With r²SCAN, we obtain for Au3Sn (Pmmn) (remark: without LO-TO splitting) a highest Γ-point phonon frequency of 135 cm⁻¹.

With r²SCAN, we obtain for InGa4P2As3 (R3m) (remark: without LO-TO splitting) a highest Γ-point phonon frequency of 374 cm⁻¹.

Calculations on Ca2MgN2 (C2/m) (+1% biaxial strain in the (001) plane) with MACE-MPA-0 (machine-learned potential) (remark: without LO-TO splitting) yield a highest Γ-point phonon frequency of 520 cm⁻¹.

With r²SCAN, we obtain for K$_2$NaInBr$_4$ (No. 10) (remark: without LO-TO splitting) a highest Γ-point phonon frequency of 147 cm⁻¹.

With GGA-PBEsol, we obtain for Ta3Au2 (I4/mmm) (remark: without LO-TO splitting) a highest Γ-point phonon frequency of 183 cm⁻¹.

Calculations on NaCaScF$_6$ (No. 143) with r²SCAN (remark: without LO-TO splitting) yield a highest Γ-point phonon frequency of 457 cm⁻¹.

With r²SCAN, we obtain for Y$_3$PdAg$_2$ (No. 123) (pressure: 1.5 GPa) (remark: without LO-TO splitting) a highest Γ-point phonon frequency of 165 cm⁻¹.

With PET-OMat-S (machine-learned potential), we obtain for ScZr$_3$ (No. 187) (remark: without LO-TO splitting) a highest Γ-point phonon frequency of 164 cm⁻¹.

Calculations on LaRh$_2$PtB (No. 123) with PET-OMat-S (machine-learned potential) (remark: without LO-TO splitting) yield a highest Γ-point phonon frequency of 535 cm⁻¹.

With GGA-PBEsol, we obtain for Cd$_6$ZnS$_7$ (No. 160) (remark: without LO-TO splitting) a highest Γ-point phonon frequency of 322 cm⁻¹.

Calculations on MgZn$_3$Se$_2$Te$_2$ (No. 156) (-3.6% (0001) biaxial strain) with r²SCAN (remark: without LO-TO splitting) yield a highest Γ-point phonon frequency of 325 cm⁻¹.

Calculations on Rb$_2$ZnSiTe$_4$ (No. 121) with r²SCAN (remark: without LO-TO splitting) yield a highest Γ-point phonon frequency of 353 cm⁻¹.

Calculations on Au2GaAlSe4 (I-42m) with PBEsol+D3(BJ) (remark: without LO-TO splitting) yield a highest Γ-point phonon frequency of 365 cm⁻¹.

With PET-OMAD-S+D3(BJ) (machine-learned potential), we obtain for CuInSe$_2$ (No. 6) (pressure: 0.5 GPa) (remark: without LO-TO splitting) a highest Γ-point phonon frequency of 249 cm⁻¹. Measurements on CuInSe2 (I-42d) at ambient pressure find a highest zone-centre phonon of 212 cm⁻¹ (unpolarised far-infrared reflectivity).

With GGA-PBEsol, we obtain for CaRhO6Br (P312) (remark: without LO-TO splitting) a highest Γ-point phonon frequency of 683 cm⁻¹.

With DFT-LDA, we obtain for CsTlO2 (R-3m) (-0.75% biaxial strain in the (0001) plane) (remark: without LO-TO splitting) a highest Γ-point phonon frequency of 421 cm⁻¹.

Calculations on BaPdGe$_3$ (No. 107) with r²SCAN (remark: without LO-TO splitting) yield a highest Γ-point phonon frequency of 202 cm⁻¹.

With PET-OMat-S+D3(BJ) (machine-learned potential), we obtain for Se (No. 12) (pressure: 2 GPa) (remark: without LO-TO splitting) a highest Γ-point phonon frequency of 351 cm⁻¹. Experiment gives Se (trigonal, P3121) at ambient pressure a highest zone-centre phonon of 233 cm⁻¹ (vibrational spectroscopy).

Calculations on CuHfN$_2$ (No. 156) with r²SCAN (remark: without LO-TO splitting) yield a highest Γ-point phonon frequency of 655 cm⁻¹.

Calculations on TaCu (No. 129) with DFT-LDA (remark: without LO-TO splitting) yield a highest Γ-point phonon frequency of 207 cm⁻¹.

With r²SCAN, we obtain for Ca$_2$Ni$_3$Au (No. 166) (remark: without LO-TO splitting) a highest Γ-point phonon frequency of 234 cm⁻¹.

With r²SCAN, we obtain for CaMgAsO$_4$F (No. 15) (pressure: 4 GPa) (remark: without LO-TO splitting) a highest Γ-point phonon frequency of 883 cm⁻¹.

With r2SCAN+D3(BJ), we obtain for Se$_2$Br (No. 12) (remark: without LO-TO splitting) a highest Γ-point phonon frequency of 259 cm⁻¹.

Calculations on A15 V$_3$Ir (+2.4% (111) biaxial strain) with r²SCAN (remark: without LO-TO splitting) yield a highest Γ-point phonon frequency of 328 cm⁻¹.